Calculated properties

According to r²SCAN, rhombohedral F6MgPd (No. 148) (at the lattice parameters of PdZnF6) has a minimum optical phonon frequency ω_min at the Γ point (imaginary modes negative) of 141.7 cm⁻¹. At the LDA level, tetragonal Ga2V2Y (No. 139) shows a calculated VBM–CBM gap of 0.00 eV. According to optB86b-vdW, trigonal Hf2S10Sn3 (No. 164) has a hole effective mass (harmonic mean over directions) of 1.015 mₑ. At the RPA@r2SCAN level, tetragonal GaZr (No. 123) shows a heat of formation of -0.56 eV atom⁻¹. According to HSE06, tetragonal CoSn2 (No. 140) has a minimum optical phonon frequency ω_min at the Γ point (imaginary modes negative) of 101.0 cm⁻¹. At the HSE06 level, tetragonal AlPd2SbZr2 (No. 122) shows a calculated lowest direct band-gap energy E_dir of 0.829 eV. At the r²SCAN level, tetragonal LuNbO4 (No. 125) shows a maximum zone-centre vibrational frequency of the computational cell of 786.3 cm⁻¹. According to HSE06, CuAlS2 (P63/mmc) (+2.4% uniaxial strain along [11-20]) has a calculated lowest direct band-gap energy E_dir of 2.728 eV. Experimentally, unstrained CuAlS2 (I-42d) has a band gap of 3.4 eV. At the N12 level, cubic CaInIrTi (No. 216) shows a calculated VBM–CBM gap of 0.70 eV. At the MS-PBEl level, rhombohedral Mo4Re2TaTi (No. 166) shows a density of states within about 0.2 eV of the Fermi energy of 0.417 states/eV per atom. According to r²SCAN, monoclinic As2GaIn3N2 (No. 8) ((010) plane strained biaxially by +1%) has a minimum optical phonon frequency ω_min at the Γ point (imaginary modes negative) of 50.03 cm⁻¹. According to r2SCAN+rVV10, ZnPbP2 (I-42d) (+2% biaxial strain in the (001) plane) has a volume of 24.0 Å3/atom. At the r²SCAN level, orthorhombic N2VZr (No. 51) shows a density of 6.671 g/cm3, a mean nearest-neighbour (NN) spacing of 2.192 angstrom, a cell parameter a of 5.361 angstrom, a lattice constant b of 3.022 angstrom, a lattice parameter c of 5.228 angstrom and a ⟨d⟩ from the V site to its 6 NNs of 2.200 angstrom. According to HSE06, rhombohedral MgPdSrZn (No. 160) has a density of states within about 0.2 eV of the Fermi energy of 0.450 states/eV per atom and an average electron speed at the Fermi level of 7.219 10⁵ m/s. At the r2SCAN+D3(BJ) level, rhombohedral Al4As4CaSe (No. 160) (remark: doubtful) shows an electron band mass of 0.45 mₑ. According to HISS, rhombohedral Al6Ba2CuPd (No. 166) has a volume of 22.7 Å3/atom. At the rigid-ion Morse (force field) level, MgZnO2 (P63mc) (at 9 GPa) shows a volume of 11.2 Å3/atom. At the MACE-MPA-0 (machine-learned potential) level, hexagonal BCaMg2N3 (No. 194) ((0001) plane strained biaxially by -1.5%) shows a minimum optical phonon frequency ω_min at the Γ point (imaginary modes negative) of 61.90 cm⁻¹. At the PET-OMat-S (machine-learned potential) level, orthorhombic MoNiPtTa (No. 47) shows a volume of 14.9 Å3/atom. According to PBEsol, tetragonal MgTe3Zn2 (No. 115) (remark: doubtful: two programs disagree under PBEsol) has a c-axis component of the lattice thermal conductivity tensor at 300 K of 6.307 W m-1 K-1. According to r2SCAN+D3(BJ)-ATM, tetragonal O4SbY (No. 141) has an ε(0) of 11.6. According to LDA, MnCo4 (I4/m) (remark: doubtful: it includes the strain energy of another functional's geometry) has a heat of formation of 0.03 eV atom⁻¹. According to LDA, tetragonal MgPb2Se5Zn2 (No. 119) has a heat of formation of -0.54 eV atom⁻¹. At the r²SCAN level, orthorhombic GaMg2N4P (No. 31) (remark: doubtful) shows a hole effective mass (harmonic mean over directions) of 1.569 mₑ. According to PBEsol, rhombohedral CdTe2Zn (No. 160) (remark: doubtful) has a directionally averaged lattice thermal conductivity κL at 300 K of 4.173 W m-1 K-1, a c-axis component of the lattice thermal conductivity tensor at 300 K of 3.577 W m-1 K-1 and a lattice thermal conductivity (κxx + κyy + κzz)/3 at 300 K with one isotope per element of 4.254 W m-1 K-1. As measured, Cd0.5Zn0.5Te (alloy, F-43m) has a thermal conductivity of 2.473 W/(m K) (295 K, photopyroelectric diffusivity and effusivity). At the rVV10 level, rhombohedral HfI6Na2 (No. 148) shows a B0 of 15 GPa. At the optB88-vdW level, tetragonal AgAl5TaTi (No. 123) shows a density of states within about 0.2 eV of the Fermi energy of 0.731 states/eV per atom. At the HSEsol level, orthorhombic BaCaMgTe3 (No. 63) shows a calculated VBM–CBM gap of 2.19 eV. According to PBEsol, Ru4CN2O (P2/m) has a minimum optical phonon frequency ω_min at the Γ point (imaginary modes negative) of -334.4 cm⁻¹. According to LDA, rhombohedral CoHfNiSi3 (No. 160) has a density of states within about 0.2 eV of the Fermi energy of 0.357 states/eV per atom. According to r²SCAN, tetragonal MgSn2Y (No. 123) has a volume of 24.7 Å3/atom. At the rVV10 level, tetragonal HgI (No. 139) shows a density of 6.665 g/cm3, a mean nearest-neighbour (NN) spacing of 2.819 angstrom, a lattice parameter c of 15.71 angstrom and a ⟨d⟩ from the Hg site to its 4 NNs of 3.088 angstrom. As measured, it has a density of 7.7 g/cm³ (tetragonal, 298 K) and a = 4.93, c = 11.64 Å (D3_1 type).